DFT results

PBEsol gives NbRuCoAl (space group P4mm) a lattice constant a of 3.060 Å, a lattice constant c of 5.810 Å, a density of 8.545 g/cm³, a mean distance to the nearest neighbour of 2.583 Å, a shortest distance from Co to its first shell of neighbours of 2.571 Å and a longest distance from Co to its first shell of neighbours of 3.060 Å. PBE predicts that Co8Zn5B4 (space group Cmmm) has a lattice constant a of 8.058 Å, a lattice constant b of 15.87 Å and a lattice constant c of 2.696 Å. r2SCAN predicts that Rb4CoAuC4 (space group P-3m1) has a density of states within about 0.2 eV of the Fermi level of 0.406 states/eV per atom, a spin polarisation near the Fermi level of -52.98 % and a largest spin moment on one atom of 0.991 μB. PET-OMat-S (machine-learned potential) predicts that InGaNSb (space group R3m) has a bulk modulus of 59 GPa. r2SCAN gives cubic boron monoarsenide a volume of 13.7 Å³ per atom. When it is measured, the volume is 13.63 Å³/atom (diffraction). PBE gives CdGe2SiS5 (space group Cm) a formation energy of -0.26 eV per atom. GFN1-xTB (tight binding) predicts that ordered Ge2.5Si1.5C (space group R3m) ((0001) in-plane biaxial strain of +3%, no out-of-plane cell relaxation) has a density of states within about 0.2 eV of the Fermi level of 0.093 states/eV per atom. r2SCAN gives rutile-type iridium(IV) oxide a density of states within about 0.2 eV of the Fermi level of 0.473 states/eV per atom, a shear modulus (Hill average) of 107.8 GPa, a Young's modulus (Hill average) of 288.8 GPa, an elastic constant C11 of 338.6 GPa, an elastic constant C12 of 281.4 GPa and an elastic constant C13 of 211.6 GPa. PBEsol predicts that IrAgRuAl9 (space group P4mm) has a density of states within about 0.4 eV of the Fermi level of 0.402 states/eV per atom. PBE gives 4H-carborundum (biaxial ε∥ = +1.6%, (0001) plane) a lowest optical phonon at the zone centre (negative if imaginary) of 190.7 cm⁻¹ and a mean electronic relative permittivity of 7.205. As measured, unstrained SiC (4H, P63mc) has an electronic permittivity of 6.78 (along c). revPBE gives Mn2Fe5Pt (space group Amm2) (on the lattice of Mn2Fe5Ni) a calculated band gap of 0.00 eV. PBE predicts that AgGa (space group R-3m) has a density of states within about 0.2 eV of the Fermi level of 0.355 states/eV per atom. PET-OMat-S (machine-learned potential) predicts that SrMn2O4 (space group C2/c) has a volume of 13.3 Å³ per atom. PET-MAD-S 1.6 (machine-learned potential) predicts that delta-niobium(III) nitride has a volume of 10.8 Å³ per atom. In the lab, NbN (Fm-3m) shows a volume of 10.57 Å³/atom (diffraction). PBEsol gives Cs2HgTe2 (space group Pbam) (same cell size and shape as Cs2HgSe2) an electron effective mass of 0.41 electron masses. PBE predicts that Mn3SnN (space group R-3m) has a volume of 12.6 Å³ per atom. PET-MAD-S 1.6 (machine-learned potential) gives ordered Cd0.5Zn0.5O (space group P-4m2) (biaxial ε∥ = +0.5%, (100) plane) a volume of 13.9 Å³ per atom. PBEsol gives CaPbF4 (space group R-3m) a formation energy of -3.14 eV per atom. PBE predicts that ordered W0.5Mo0.5N (space group P3m1) (remark: without LO-TO splitting) has a highest zone-center phonon of 704 cm⁻¹. PBE gives ScGa2AlO6 (space group Cm) a calculated smallest direct gap of 3.212 eV. PBEsol gives breithauptite (nickel monoantimonide) (space group P63/mmc) (biaxial ε∥ = +1%, (0001) plane) a lowest optical phonon at the zone centre (negative if imaginary) of 125.2 cm⁻¹. PBE predicts that ordered Ge0.5Si0.5O2 (space group P21/c) has a calculated band gap of 2.69 eV. SevenNet-0 (machine-learned potential) predicts that CrV4N5 (space group R-3m) (at a pressure of 8 GPa) (remark: doubtful: it relaxed to a cell whose proportions differ from the given one's by over 8%) has a volume of 8.5 Å³ per atom. BLYP gives titanium(III) nitride (space group P63/mmc) a density of states within about 0.2 eV of the Fermi level of 0.491 states/eV per atom and a mean Fermi velocity of 4.807 10⁵ m/s. PET-OMat-S (machine-learned potential) predicts that In4Te (space group P-421c) has a volume of 30.0 Å³ per atom. PBEsol gives Sc2GaAlN4 (space group P3m1) (-1% biaxial strain in the (0001) plane) a lattice constant a of 3.285 Å, a lattice constant c of 10.59 Å, a density of 4.072 g/cm³, a mean distance to the nearest neighbour of 1.970 Å, a shortest distance from Ga to its first shell of neighbours of 1.968 Å and a longest distance from Ga to its first shell of neighbours of 1.986 Å. PBE gives rock-salt HfN (space group Fm-3m) (at 8 GPa) a density of states within about 0.2 eV of the Fermi level of 0.303 states/eV per atom and a mean Fermi velocity of 10.91 10⁵ m/s. optB88-vdW gives Sn2CGe (space group P-4m2) (remark: without LO-TO splitting) a highest zone-center phonon of 434 cm⁻¹. PET-OMAD-S (machine-learned potential) gives a nanosheet of HfSnS2Se2 (-2% in-plane uniaxial strain perpendicular to the shortest lattice vector) an energy relative to the unstrained cell of 2.628 meV/atom and a uniaxial stress, positive in tension of -1.087 N/m. optB88-vdW gives CdCl2 (space group R-3m) (+3% shear strain between [1-100] and [0001]) an energy relative to the unstrained cell of 0.496 meV/atom and a shear stress of 0.202 GPa. PBE predicts that ordered W0.5Mo0.5O3 (space group P4mm) ((001) in-plane biaxial strain of +1.5%, no out-of-plane cell relaxation) has a calculated band gap of 0.16 eV. Tersoff (force field) gives ordered Si0.5Ge0.5 (space group Pmma) (biaxial ε∥ = +0.5%, (001) plane) a volume of 21.4 Å³ per atom.